formula; space group; case; theory; remark; result; measured
monoclinic AuGeTe4; C2/m; biaxial ε∥ = -2.4%, (010) plane; GGA-PBEsol; -; lowest optical-branch frequency at the BZ center (negative for an imaginary mode) 44.90 cm-1; -
AlSb; F-43m; -; r²SCAN; without LO-TO splitting; highest optical phonon frequency at Γ 316 cm-1; highest zone-centre phonon 319 cm⁻¹ (infrared reststrahlen reflectivity)
triclinic CuNb2S5O; P1; uniaxially strained by +1.5% along [010]; HSE12s; -; "density of states within about 0.2 eV of the Fermi energy 0.205 states/eV per atom; E_strain 0.756 meV atom⁻¹; uniaxial stress (tension positive) 0.785 GPa"; -
monoclinic Mn5S4Se; Cm; -; SevenNet-0 (machine-learned potential); not the ground state; lowest optical-branch frequency at the BZ center (negative for an imaginary mode) 56.78 cm-1; -
monoclinic Zn2Sn2As3Sb; C2; biaxial ε∥ = -1.6%, (001) plane; PET-MAD-S 1.6 (machine-learned potential); without LO-TO splitting; highest optical phonon frequency at Γ 239 cm-1; -
tetragonal Ir5Ni intermetallic; P4/mmm; biaxial ε∥ = -1%, (110) plane; vdW-DF; -; "density of states within about 0.2 eV of the Fermi energy 1.163 states/eV per atom; E_strain 4.381 meV atom⁻¹; average in-plane normal stress (+ tensile, − compressive) -5.071 GPa"; -
rhombohedral CuCN; R3m; -; revM06; -; calculated electronic band gap 6.11 eV; -
rhombohedral TaNbCo3Ag intermetallic; R3m; at the lattice parameters of TaNbCo3Cu; HSE06; without LO-TO splitting; highest optical phonon frequency at Γ 468 cm-1; -
rhombohedral V4Mo intermetallic; R-3m; pressurized to 4 GPa; HSE06; -; volume per atom 13.2 Å^3/atom; -
monoclinic scandium niobium sulfide ScNbS4; P2/c; -; r²SCAN; without LO-TO splitting; highest optical phonon frequency at Γ 421 cm-1; -
Hg2Ag3; C2/m; -; LDA; -; volume per atom 17.8 Å^3/atom; -
Al4SiC4; P63mc; -; r2SCAN+D3(BJ)-ATM; -; calculated electronic band gap 1.47 eV; band gap 2.5 eV (hexagonal wurtzite-type Al4SiC4, phase modulated spectroscopic ellipsometry)
hexagonal Sr2PdAl3 intermetallic; P-6m2; -; vdW-DF2; -; volume per atom 28.1 Å^3/atom; -
orthorhombic Sr2TaNO3; Cmcm; biaxial ε∥ = -1.2%, (010) plane; HSE06; -; calculated minimum vertical band gap 1.922 eV; -
rhombohedral calcium zirconium oxide CaZrO3; R-3c; -; LDA (VWN); -; effective mass of electrons 0.69 m₀; -
rhombohedral Zn6HgS6Se; R3m; -; HSE06; without LO-TO splitting; highest optical phonon frequency at Γ 339 cm-1; -